Q: What does MACE-MPA-0 (machine-learned potential) give for Ag₅Ge₂ (silver germanide) [R3̄m]?
A: The volume is 19.0 Å³/atom.

Q: What does r2SCAN+rVV10 give for GeZrO₃ [I4/m] (at a pressure of 1.5 GPa)?
A: The volume is 14.5 Å³/atom.

Q: What does LDA give for In₂AlAsSb₂ [Imm2] (at a pressure of 1.5 GPa)?
A: The volume is 28.5 Å³/atom.

Q: What does PBEsol give for Ti₃SiO₈ [C2/m] (biaxial ε∥ = +2%, (001) plane)?
A: The volume is 9.9 Å³/atom.

Task: estimate the PBE result for GeAs₂S₂Te₂ [I4̄m2].
Answer: volume 24.0 Å³/atom

Q: What does PBE+D3 give for Ba3Al2Si2 [Immm] (+3% biaxial strain in the (010) plane)?
A: The volume is 32.2 Å³/atom.
In the lab, unstrained Ba3Al2Si2 (Immm) shows a volume of 29.86 Å³/atom (diffraction).

Task: estimate the rev-vdW-DF2 result for ordered Ge₀.₅Si₀.₅N [P6̄m2].
Answer: volume 11.9 Å³/atom

Q: What does SevenNet-l3i5 (machine-learned potential) give for hexagonal Laves phase TiFe₂ (+3.6% strain applied along the [0001] axis)?
A: The volume is 12.8 Å³/atom.
Experiment gives unstrained TiFe2 (P63/mmc) a volume of 13.00 Å³/atom (diffraction).